Calculated properties

Formula	Symmetry	System	Functional	Remark	Result	lab value
HfVW	Imma	-	revPBE	-	calculated band gap 0.0 eV	-
PbSe2Sn	R-3m	+1.2% uniaxial strain along [11-20]	HSE03+SOC	doubtful: so small a gap may close between the k-points	calculated band gap 0.1 eV	-
AsIn3PSb	Cm	-3.6% biaxial strain in the (001) plane, other dimensions held	MACE-MPA-0 (machine-learned potential)	-	energy relative to the unstrained cell 30.78 meV/atom; mean in-plane stress, positive in tension -4.857 GPa	-
β-beryllium oxide	-	+1% biaxial strain in the (001) plane	GGA-PBE	-	static dielectric constant 7	unstrained BeO (P63mc): static permittivity = 6.7 (at 10 GHz)
YScInN3	P3m1	-	HSE	-	calculated band gap 2.3 eV	-
AgO4PRb2	P2_1/m	-	GGA-PBEsol	-	volume 16 Å³/atom	-
ReS2Se2Ti	P-6m2	-2.25% biaxial strain in the (0001) plane, other dimensions held	LAK	doubtful	magnetic moment 0.2 μB/atom	-
WSe3	P-421m	-	GGA-PBE	-	formation energy 0.0 eV/atom	-
RbNbF3	Pm-3m	-	GGA-PBE	-	lattice constant a 4.356 Å; density 4.728 g/cm³; mean distance to the nearest neighbour 2.358 Å; shortest distance from Rb to its first shell of neighbours 3.080 Å; longest distance from Rb to its first shell of neighbours 3.080 Å	-
FeLa4MnO8	Cmmm	-	PBE+U	-	largest spin moment on one atom 4.470 μB	-
C2MoTa	P4/mmm	-2% uniaxial strain along [110]	GGA-PBE	-	calculated band gap 0.0 eV	-
AgI (silver iodide)	Fm-3m	-	GFN1-xTB (tight binding)	without LO-TO splitting	highest zone-center phonon 52 cm-1	AgI (P63mc): highest zone-centre phonon = 112 cm⁻¹ (nanostructure, Raman scattering)